With DFT-PBEsol, we obtain for Ag2CoSn (space group P4/nmm) a volume of 16.0 Å³/atom.
Calculations on neutral V(Pd) in LaPdGa3 (space group I-4m2, No. 119) (periodic cell with 25 atoms) with DFT-PBE yield a density of states within about 0.4 eV of the Fermi level of 0.391 states/eV per atom.
With PBE+D3, we obtain for calcium nitride fluoride (space group R-3m, No. 166) a computed smallest direct gap of 1.964 eV.
With MACE-MPA-0 (machine-learned potential), we obtain for Ni3Sn4 (space group C2/m, No. 12) a volume of 18.3 Å³/atom. As measured, Ni3Sn4 (C2/m) has a volume of 17.86 Å³/atom (diffraction).
With PET-OMAD-S+D3(BJ) (machine-learned potential), we obtain for Ga2TeSe (space group P-3m1) an elastic constant C44 of 14.34 GPa.
Calculations on InGa2Al3P6 (space group Cm, No. 8) with DFT-PBE yield a computed band gap of 1.52 eV.
With DFT (r2SCAN), we obtain for the (11-20) facet of Al2AsSb (space group P3m1, No. 156) (12.5 Å thick film) an electron affinity of 3.82 eV.
With SCAN, we obtain for the (11-20) facet of TaNbC2 (space group P-6m2, No. 187) (9.2 Å thick film) a density of states at the Fermi level of 0.285 states/eV per atom.
With PET-OMat-S (machine-learned potential), we obtain for the (11-20) surface of Hg2SSe (space group P3m1) (6.5 Å film) a surface energy of 0.12 J/m2.
Calculations on the (100) facet of InGa2N3 (space group Cmc2_1, No. 36) (5.0 Å thick film) with PBE+D3(BJ) (remark: doubtful: it includes the strain energy of another functional's geometry) yield a surface energy of 1.97 J/m2.
With DFT-PBE, we obtain for the (11-20) facet of WSiC2 (space group P6_3mc, No. 186) (7.8 Å thick film) a density of states within about 0.2 eV of the Fermi level of 0.297 states/eV per atom.
Calculations on TiNbO4 (space group I-4m2, No. 119) with r²SCAN+rVV10 (remark: doubtful: it includes the strain energy of another functional's geometry) yield an energy of formation of -3.11 eV/atom.
With DFT-PBE, we obtain for the (100) facet of RbLiS (space group P4/nmm, No. 129) (8.7 Å thick film) an electron affinity of 0.97 eV.
With DFT (LDA), we obtain for In4GaSb2As3 (space group Cm, No. 8) an energy of formation of -0.16 eV/atom.
With DFT (r2SCAN), we obtain for the (001) surface of rock-salt ScN (space group Fm-3m) (8.9 Å film) an electron affinity of 3.20 eV.
Calculations on Bi(Sn) (site 3 of 3) in TiSn3S7Se (space group P3m1, No. 156) (1 of 9 replaced) with optB88-vdW yield a computed gap between filled and empty levels of 0.000 eV.